DFT results

PbCdS2 (space group P3m1) by r²SCAN → CBM effective mass 0.42 mₑ
BaHfSi3O9 (space group P-6c2), +0.8% biaxial strain in the (0001) plane by mBJ → hole effective mass (harmonic mean over directions) 3.464 mₑ
InGa3Al2N6 (space group Cm), -1% uniaxial strain along [010] by PBE → calculated direct gap E_g,dir 1.643 eV
zeta-Mn2N, +2.4% uniaxial strain along [001] by PBE → density of states within about 0.4 eV of the Fermi energy 0.752 states/eV per atom, spin polarisation in the vicinity of the Fermi level 3.09 %, largest local spin magnetic moment μ_spin 1.914 Bohr magnetons, strain energy 3.957 meV atom⁻¹, uniaxial tensile stress (negative in compression) 5.646 GPa; vs experimental value: unstrained Mn2N (orthorhombic, Pbcn): ordered moment 1.6 μB (for Mn, 120 K)
Ca2OF2 (space group Cmmm), at 1.5 GPa by LDA (remark: doubtful) → hole effective mass (harmonic mean over directions) 2.532 mₑ
Hg2SSe (space group P3m1) by PBEsol → lowest zone-center optical phonon frequency (negative if imaginary) 21.94 1/cm
Al4Se3Te3 (space group P2/m), -1% biaxial strain in the (001) plane by LDA → density of states within about 0.2 eV of the Fermi energy 0.178 states/eV per atom
CuHgI4 (space group P-4m2) by vdW-DF2 → calculated band-gap energy 0.00 eV
In4Ga2P5As (space group Pm) by RPBE → CBM effective mass 0.05 mₑ
InFe3O6 (space group R3) by PW91+U → CBM effective mass 2.88 mₑ
Sn3Si5C4 (space group P3m1) by PBEsol → density of states within about 0.4 eV of the Fermi energy 0.209 states/eV per atom
Cu2GaAlSe4 (space group I-4), -0.5% uniaxial strain along [001] by PBE → CBM effective mass 0.07 mₑ
ScInGa2O6 (space group R3) by PBEsol → volume per atom 10.8 Å3/atom
NiCu7 (space group Fm-3m), +1% biaxial strain in the (001) plane by EAM (force field) → volume per atom 11.8 Å3/atom
ZnSnO3 (space group R32), -2.4% biaxial strain in the (0001) plane by PBE → ⟨σ_∥⟩ (tension positive) -7.751 GPa
VMoN2 (space group P-6m2) by r²SCAN → volume per atom 9.3 Å3/atom
GaAl3 (space group C2/m), -3% biaxial strain in the (001) plane by PET-OMAD-S (machine-learned potential) → strain energy 9.055 meV atom⁻¹, ⟨σ_∥⟩ (tension positive) -2.956 GPa
Mg4Zn3O7 (space group R3m) by PBE → volume per atom 9.9 Å3/atom
LaNi2Si2 (space group I4/mmm), on the lattice of LaNi2Ge2 by rVV10 → density of states within about 0.2 eV of the Fermi energy 0.807 states/eV per atom
rutile GeO2, at 4 GPa by PET-OMAD-S (machine-learned potential) → volume per atom 9.3 Å3/atom; vs experimental value: GeO2 (P42/mnm) at ambient pressure: volume 9.22 Å³/atom (diffraction)
Y2VPO8 (space group I-4m2), -1% biaxial strain in the (001) plane by r²SCAN → lattice strain Δd/d_0 of the (001) planes 0.556 %
NbRe5 (space group Cmmm) by PET-OMAD-S (machine-learned potential) → lowest zone-center optical phonon frequency (negative if imaginary) -36.20 1/cm
Bi2TeSe (space group P3m1), +1.5% biaxial strain in the (0001) plane by PBE+D3(BJ) → lattice constant a 4.383 Å, cell length c 22.73 Å, density 8.225 g/cm³, average distance from each atom to its closest neighbor 3.029 Å, shortest bond length from Bi to its first coordination sphere 2.920 Å, largest Bi–ligand distance in the first coordination shell 3.396 Å
Zr3CN2 (space group Immm), -1% uniaxial strain along [001] by LDA → density of states within about 0.2 eV of the Fermi energy 0.284 states/eV per atom
AgGaSSe, 2D sheet by PBE → density of states within about 0.2 eV of the Fermi energy 0.688 states/eV per atom
MnAu2Al (space group Fm-3m) by rSCAN (remark: doubtful: it includes the strain energy of another functional's geometry) → formation enthalpy -0.38 eV per atom
GeSn2N4 (space group P21/m), +3% biaxial strain in the (001) plane by PBE → strain energy 15.54 meV atom⁻¹, ⟨σ_∥⟩ (tension positive) 5.329 GPa
MoReS4 (space group P-6m2) by PBE → magnetic moment per atom 0.08 Bohr magnetons per atom
SnSi2O6 (space group C2) by MACE-MPA-0 (machine-learned potential) → volume per atom 14.9 Å3/atom
Sr2ZrNbO6 (space group P4/mmm), started as P4mm by PBE → density of states within about 0.2 eV of the Fermi energy 0.228 states/eV per atom, E − E(P4/mmm) -1.70 meV atom⁻¹
InTlSe2 (space group I4/mcm), +0.75% biaxial strain in the (001) plane by PET-OMAD-S (machine-learned potential) → volume per atom 26.3 Å3/atom; vs experimental value: unstrained InTlSe2 (I4/mcm): volume 27.90 Å³/atom (diffraction)
In3Ga2P5 (space group R3m), -1.5% uniaxial strain along [11-20] by PBEsol → mean transverse strain ε_trans 0.385 %